First-principles data

Formula & Space group & Case & Functional & Remark & Result & measured \\
\hline
1T-hafnium diselenide & P-3m1 & under biaxial strain of -1% in the (0001) plane & PBE+D3(BJ) & doubtful: the gap is so narrow that the bands may be crossed or inverted & theoretical smallest direct gap 1.229 eV & unstrained HfSe2 (1T, P-3m1): smallest direct gap 2.02 eV (reflectivity) \\
C1 In1 & Fm-3m & - & optB88-vdW & without LO-TO splitting & highest zone-center phonon frequency 323 cm-1 & - \\
Ga2 P1 Sb1 & P-4m2 & P-4m2 configuration, 17% heteroatomic pairs & DFT (r2SCAN) & - & energy relative to the P-4m2 order with 33% unlike pairs -4.497 meV/atom & - \\
SnGeS3Se & P1 & +3% biaxial strain in the (001) plane, other dimensions held & DFT (r2SCAN) & doubtful & hole mass (harmonic mean over directions) 1.283 m_e & - \\